First-principles data

According to r²SCAN+U, monoclinic Li₂MnW₃O₁₂ (P2/c, monoclinic) has a cell volume per atom of 10.5 Å³/atom.

At the r2SCAN meta-GGA level, a (101)-oriented surface of tetragonal TaPt (P4/mmm, tetragonal) shows a surface energy γ of 2.35 J m⁻².

At the r2SCAN meta-GGA level, the (21-31) surface of WPd3 (P63/mmc) shows a work function Φ of 4.29 eV.

According to r²SCAN+U, Al7Cr8Sb8PoO48 (Cmm2) has a cell volume per atom of 10.2 Å³/atom.

According to HSE06 hybrid DFT, orthorhombic Be₂Si₃CN₄ (Cmc2₁, orthorhombic) has a formation energy of -1.07 eV atom⁻¹.

According to HSEsol, orthorhombic Mg₁₆Zn₁₆OTe₃₁ (Cmm2, orthorhombic) has a calculated band gap of 1.85 eV.

According to r2SCAN meta-GGA, orthorhombic LaCu₅Sn (Pnma, orthorhombic) has a formation energy of -0.26 eV atom⁻¹.

At the r2SCAN meta-GGA level, a neutral O vacancy in Ac4Ti3O12 (R-3) shows a total magnetic moment difference (cell with one vacancy minus perfect cell) of 0.00 μ_B.

According to r2SCAN meta-GGA, CsLu3Zr2N6 (P-3m1) has a formation energy of -1.76 eV atom⁻¹.

According to r²SCAN+rVV10, tetragonal Ba₂FeO₃I (P4/nmm, tetragonal) has a net magnetization of 0.00 Bohr magnetons per atom.

According to vdW-DF-cx, BaIrSi (P4/nmm) has a formation energy of -0.73 eV atom⁻¹.

According to r2SCAN meta-GGA, trigonal LiNi₅Sn₃ (P3m1, trigonal) has a cell volume per atom of 14.0 Å³/atom.

According to HSE06 hybrid DFT, Cu2HgSiO4 (Pmn21) has a calculated Eg (direct) of 0.41 eV, a calculated electronic band gap Eg with SOC included of 0.42 eV, a ρ of 7.09 g/cm³ and an energy above the convex hull of competing phases of 226 meV atom⁻¹.

According to r²SCAN+rVV10, tetragonal La₁₁Se (P4/nmm, tetragonal) has a ρ of 5.90 g/cm³, an atomization energy per atom of 4.44 eV atom⁻¹ and a DOS at the Fermi level of 0.856 per eV per atom.

At the r2SCAN meta-GGA level, tetragonal Be₅Ge₂Si₃N₁₀ (I4̄, tetragonal) shows a shear modulus of elasticity of 174 GPa and a tensile modulus of 415 GPa.

According to r2SCAN meta-GGA, the (103) surface of Ti3NbTc4 (I4/mmm) has a surface energy γ of 3.00 J m⁻².

At the r2SCAN meta-GGA level, FeMo3S4 (P-1) shows a cell volume per atom of 17.0 Å³/atom. As measured, it has a volume of 16.79 Å³/atom (diffraction).

According to HSE06 hybrid DFT, monoclinic SrLaTiN₃ (C2/c, monoclinic) has a calculated band gap of 2.89 eV.

At the r2SCAN meta-GGA level, triclinic Ca₅MgWO₆F₆ (P1, triclinic) shows a net magnetization of 0.00 Bohr magnetons per atom.

According to r²SCAN+rVV10, CdIn10GeTe13Se5 (P1) has a ρ of 5.56 g/cm³, an energy above the convex hull of competing phases of 41 meV atom⁻¹ and an atomization energy per atom of 3.03 eV atom⁻¹.

At the r2SCAN meta-GGA level, tetragonal Hf₂N₂Te (P4₂/mmc, tetragonal) shows a shear modulus of elasticity of 48 GPa and a tensile modulus of 126 GPa.

According to r²SCANh, triclinic Ag₂₄OS₇Br₈ (P1̄, triclinic) has a formation energy of -0.28 eV atom⁻¹.

According to r²SCAN+rVV10, rhombohedral NaTaW₂N₄ (R3̄m, rhombohedral) has a shear modulus of elasticity of 151 GPa and a tensile modulus of 379 GPa.

According to a learned potential, trigonal GdIn₃Ga₈F₃₆ (P321, trigonal) (pair: Ga Gd) has a lowest energy to swap two atoms with a machine-learned force field (MLFF-optimized cells, not reoptimized by DFT) of 0.91 eV and a machine-learned potential energy difference, lowest competing ordering minus the given structure, in cells relaxed by that potential and not by DFT (smallest cells, or any size if clearly below that structure) of 20 meV atom⁻¹.

At the r²SCANh level, trigonal KMgAlH₆ (P3̄1c, trigonal) shows a calculated band gap of 4.24 eV.

According to r2SCAN meta-GGA, a (010)-oriented surface of orthorhombic Co₄Sn₇Ge (Amm2, orthorhombic) (slab: large) has an E_ads of CH₃ (r2SCAN) of 0.55 eV.

At the r²SCAN+rVV10 level, tetragonal NaNb₈In (P4mm, tetragonal) shows a ρ of 7.49 g/cm³, an energy above the convex hull of competing phases of 35 meV atom⁻¹, an atomization energy per atom of 5.81 eV atom⁻¹ and a DOS at the Fermi level of 1.11 per eV per atom.

According to r²SCAN+rVV10, Pt3Te2 (R32) has a cell volume per atom of 20.9 Å³/atom.

According to revTPSS, trigonal NiCu₂Al₃ (P3̄m1, trigonal) has a cell volume per atom of 12.4 Å³/atom.

According to r2SCAN meta-GGA, cubic germanium(II) sulfide (Fm3̄m, cubic) has a ρ of 4.43 g/cm³, an atomization energy per atom of 3.56 eV atom⁻¹ and a DOS at the Fermi level of 0.003 per eV per atom. Measurements on GeS (Pnma) find a cohesive energy of 715 kJ/mol, or 3.71 eV per atom (heats of formation). Measurements on GeS (amorphous) find a density of 3.31 g/cm³ (freshly precipitated powder).

According to r2SCAN meta-GGA, tetragonal Ca₇Re₈O₃₂ (P4̄, tetragonal) has a shear modulus of elasticity of 31 GPa and a tensile modulus of 80 GPa.

According to r²SCAN+rVV10, monoclinic RbV₃O₈ (P2₁/m, monoclinic) has a net magnetization of 0.00 Bohr magnetons per atom.